With PBEsol, we obtain for Hf1 Ni2 Si2 Ti1 (space group P4̄m2) a mass per unit volume of 7.467 g/cm^3, a mean nearest-neighbour distance of 2.424 angstrom, a mean nearest-neighbour (NN) distance of titanium for a coordination number of 4 of 2.401 angstrom and a mean nearest-neighbour (NN) distance of hafnium for a coordination number of 4 of 2.470 angstrom.
With HISS, we obtain for a substitutional Sc impurity at the Ni site in In3 Ni2 (space group P3̄m1) (dopant: Sc, 16.7%) an electronic DOS in a window of about ±0.4 eV centered on the Fermi energy of 0.283 states/eV per atom.
Calculations on F1 O3 Se1 Y1 (space group P2₁/m) with RS-DDH yield a computed maximum gap around the Fermi energy of 7.115 eV and a computed energy gap between occupied and unoccupied states of 7.115 eV.
Calculations on KOsF6 (space group R-3m) with r²SCAN yield a strong-absorption onset (α = 10 μm⁻¹) of 4.488 eV, an optical reflectivity at a wavelength of 589 nm of 6.660 %, a n at 589 nm of 1.696, an optical extinction coefficient at a wavelength of 589 nm of 0.000, a n at 193 nm of 1.386 and an optical extinction coefficient at a wavelength of 193 nm of 0.148.
With LDA, we obtain for Br substituting for S (site 2 of 2) in MgCd2S3 (space group Immm) (1 in 15) (remark: doubtful: it includes the strain energy of another functional's geometry) a substitutional energy of -0.1 eV.
Calculations on C2 Ge1 Ti4 Zn1 (112̄0) (space group P6̄m2) (thickness t = 4.6 Å) with HSE06 yield an electronic DOS in a window of about ±0.2 eV centered on the Fermi energy of 0.357 states/eV per atom.
With r2SCAN+D3(BJ), we obtain for a sheet of RhNbSe2Te2 (space group Pm) (2 layers) a cleavage energy of 0.4 J m⁻².
Calculations on a substitutional Nb impurity at the Ge site in rhombohedral GeTe (1 out of 27) with RS-DDH yield a computed maximum gap around the Fermi energy of 0.500 eV, a computed energy gap between occupied and unoccupied states of 0.500 eV, a net spin magnetic moment per cell of 3 μB and a largest single-site spin moment (m_max) of 1.963 μB. Experimentally, undoped GeTe (distorted rock salt, R3m) has a band gap of 0.6 eV.
Calculations on Pd3 Pt5 (space group P4/mmm) with r²SCAN yield a unit-cell edge length a of 2.776 angstrom and a cell parameter along the c axis of 15.68 angstrom.
With PBEsol, we obtain for rock-salt InAs (space group Fm3̄m) (remark: doubtful) an electronic DOS in a window of about ±0.4 eV centered on the Fermi energy of 0.550 states/eV per atom.
Calculations on B1 Ni1 Ta1 (space group Cmcm) with SG4 yield an electronic DOS in a window of about ±0.2 eV centered on the Fermi energy of 0.340 states/eV per atom.
Calculations on Co1 Ir1 Si1 Ti1 (110) (space group F4̄3m) (thickness t = 4.2 Å) with LDA (remark: not the ground state) yield an electron work function of 4.4 eV.
Calculations on Ni1 Pd1 Pt1 Si2 (space group Pmc2₁) with mBEEF yield an average volume per atom of 13 Å³ per atom.
With GFN1-xTB (tight binding), we obtain for Si4Ge3Sn (space group Cmm2) a computed energy gap between occupied and unoccupied states of 0.000 eV.
Calculations on Mg1 Ru2 V1 (110) (space group P4/mmm) (thickness t = 6.3 Å) with optB88-vdW yield a computed bandgap energy of 0.0 eV.
Calculations on Mg substituting for Sr in tetragonal SrTiO3 (space group I4/mcm) (1 in 8) with r²SCAN yield a unit-cell edge length a of 5.480 angstrom, a cell parameter along the c axis of 7.800 angstrom, a doped-site bond distance d_avg, averaged over the 12 nearest neighbours of 2.705 angstrom and a change in average atomic volume of -1.708 %.
Calculations on a film, in (101̄0) orientation, of Br1 Cs1 (thickness ≈ 13 Å, Tl substituted for the outermost Cs) with N12 yield an EA of 1.9 eV.
With BEEF-vdW, we obtain for Ta substituting for Ni in Ni2B (space group I4/mcm) (1 in 16) an electronic DOS in a window of about ±0.4 eV centered on the Fermi energy of 0.531 states/eV per atom.
With r²SCAN, we obtain for a substitutional Cd impurity at the Mg site in Fe3 Mg2 Sn1 (space group R3̄m) (1 out of 8) an electronic DOS in a window of about ±0.4 eV centered on the Fermi energy of 0.698 states/eV per atom, a degree of spin polarisation around E_F of -52.01 %, a net spin magnetic moment per cell of 28.47 μB and a largest single-site spin moment (m_max) of 2.629 μB.
With r²SCAN, we obtain for Hg4 S1 Se6 Te1 Zn4 (space group Pm) a mean nearest-neighbour (NN) distance of sulfur for a coordination number of 4 of 2.513 angstrom and a mean nearest-neighbour (NN) distance of tellurium for a coordination number of 4 of 2.723 angstrom.
With PBEsol, we obtain for Pt5 Sn1 (space group Cmmm) an electronic DOS in a window of about ±0.4 eV centered on the Fermi energy of 0.794 states/eV per atom.
Calculations on Te3 Ti1 Zr1 (010) (space group P2₁/m) (thickness t = 7.6 Å) with r2SCAN+D3(BJ)-ATM yield an ionisation energy of 4.7 eV.
With PBEsol, we obtain for a substitutional Au impurity at the Pd site (site 4 of 5) in Fe1 Nb1 Pd14 (space group P4/mmm) (1 out of 28) an electronic DOS in a window of about ±0.4 eV centered on the Fermi energy of 1.034 states/eV per atom, a degree of spin polarisation around E_F of -9.18 %, a net spin magnetic moment per cell of 8.326 μB and a largest single-site spin moment (m_max) of 3.305 μB.
Calculations on a substitutional S impurity at the I site in ordered ZrI₀.₅Br₂.₅ (space group Amm2) (1 out of 4) with LDA (remark: doubtful: it includes the strain energy of another functional's geometry) yield a substitutional energy of -0.5 eV.
Calculations on Co2 Nb1 Te3 (space group P2₁/m) with LDA yield an electronic DOS in a window of about ±0.4 eV centered on the Fermi energy of 0.929 states/eV per atom and a largest single-site spin moment (m_max) of 1.161 μB.
Calculations on a substitutional Sn impurity at the Al site in Al1 As3 In7 Sb5 (space group P3m1) (1 out of 4) with PBEsol yield a substitutional energy of 0.5 eV.
With TM, we obtain for a substitutional Sb impurity at the Se site (site 2 of 2) in Cd2 Hg3 S3 Se2 (space group Imm2) (1 out of 6) (remark: doubtful: the moment doesn't fit the electron count, so bands are partly filled on this k-mesh) a net spin magnetic moment per cell of 0.790 μB and a largest single-site spin moment (m_max) of 0.152 μB.
Calculations on Al1 Au4 Y5 (110) (space group P4/mmm) (thickness t = 10.1 Å) with r²SCAN (remark: doubtful) yield an electronic DOS in a window of about ±0.2 eV centered on the Fermi energy of 0.736 states/eV per atom.
Calculations on a substitutional Al impurity at the Ga site in Ga1 Se4 Ta4 Te4 (space group F4̄3m) (1 out of 4) with BEEF-vdW yield an electronic DOS in a window of about ±0.4 eV centered on the Fermi energy of 0.595 states/eV per atom.
With MVS, we obtain for Al1 K1 Se2 (space group C2/c) a strong-absorption onset (α = 10 μm⁻¹) of 4.909 eV, an optical reflectivity at a wavelength of 589 nm of 11.00 %, a n at 589 nm of 1.992, an optical extinction coefficient at a wavelength of 589 nm of 0.000, a n at 193 nm of 2.572 and an optical extinction coefficient at a wavelength of 193 nm of 1.126.
With r²SCAN, we obtain for Sc3 Se2 Si1 (010) (space group Immm) (thickness t = 10.8 Å) a mean nearest-neighbour distance of 2.653 angstrom, a separation of the film's two opposite outermost atomic planes of 8.450 angstrom and a min. internuclear distance of 2.551 angstrom.
Calculations on Co1 Mn2 O1 S5 (space group Cm) with rVV10 yield a computed bandgap energy of 0.0 eV.